DFT results

NbRu2Li in Fm-3m was studied in DFT-HSE06, where its V/N equals 13.8 Å³ per atom.
Within MACE-MPA-0+D3(BJ) (machine-learned potential), Kr in No. 225 (P = 8 GPa) is found to have a V/N of 21.0 Å³ per atom.
Within DFT-PBEsol, CuZn3La4 in No. 25 is found to have a V/N of 24.7 Å³ per atom.
Within vdW-DF2, TaSe2 in R-3m (+0.8% uniaxial strain along [1-100]) is found to have a V/N of 25.8 Å³ per atom. Experimentally, unstrained TaSe2 (P63/mmc) has a volume of 21.75 Å³/atom (diffraction).
Within TPSS, L12 Rh3V (+0.8% (111) biaxial strain) is found to have a V/N of 13.6 Å³ per atom. Experiment gives unstrained Rh3V (Pm-3m) a volume of 13.66 Å³/atom (diffraction).
Ag3GeF7 in R3m (-3% uniaxial strain along [11-20]) was studied in SevenNet-l3i5 (machine-learned potential), where its V/N equals 13.8 Å³ per atom.
Ba2BiNbO6 in I4/m was studied in DFT-HSE06, where its V/N equals 15.6 Å³ per atom.
Mg4Hf4Cu3AgCd4 in P-43m was studied in PET-MAD-S 1.6 (machine-learned potential), where its V/N equals 18.3 Å³ per atom.
Within PET-OMat-S (machine-learned potential), Ga3IrHf2 in No. 166 is found to have a V/N of 16.8 Å³ per atom.
BiAuTe in No. 15 (+1.6% (001) biaxial strain) was studied in r2SCAN+D3(BJ)-ATM, where its V/N equals 29.5 Å³ per atom.
Bi4Sb3Se in No. 6 was studied in DFT-HSE06 (remark: doubtful: it relaxed to a cell whose proportions differ from the given one's by over 8%), where its V/N equals 31.9 Å³ per atom.
Within SevenNet-0 (machine-learned potential), Ru4Zn3Sn in I4/mmm is found to have a V/N of 14.7 Å³ per atom.
BiSF in No. 129 was studied in DFT-r2SCAN, where its V/N equals 17.9 Å³ per atom.
Ti2Ta2Cr2C3 in C2/m was studied in DFT-r2SCAN, where its V/N equals 12.0 Å³ per atom.
Within DFT (LDA), Al2Pd2FeMnTi2 in No. 115 is found to have a V/N of 13.0 Å³ per atom.
ordered SnS0.5Se1.5 in No. 8 (Cm-type order, 46% pairs of dissimilar atoms) was studied in r2SCAN+D3(BJ)-ATM, where its V/N equals 32.4 Å³ per atom.
Cu3AsSe4 in No. 38 was studied in PET-MAD-S 1.6 (machine-learned potential), where its V/N equals 21.7 Å³ per atom.
Within DFT-PBEsol, ordered Mg0.4Hg0.6S in No. 119 is found to have a V/N of 24.2 Å³ per atom.
Ti2LaBaO6 in No. 123 (P = 15 GPa) was studied in DFT-r2SCAN, where its V/N equals 11.7 Å³ per atom.
Within DFT-PBEsol, Nb2TaN3 in No. 155 is found to have a V/N of 10.6 Å³ per atom.
Within Stillinger-Weber (force field), Hg3Zn3Se4Te2 in P3m1 (+1% biaxial strain in the (0001) plane) is found to have a V/N of 27.3 Å³ per atom.
Within optB88-vdW, GaTiBr6 in No. 148 is found to have a V/N of 27.2 Å³ per atom.
Within DFT-r2SCAN, SnLiSr in No. 187 is found to have a V/N of 28.6 Å³ per atom.
Ni3Pt3GeSi2 in No. 119 was studied in DFT-r2SCAN, where its V/N equals 14.3 Å³ per atom.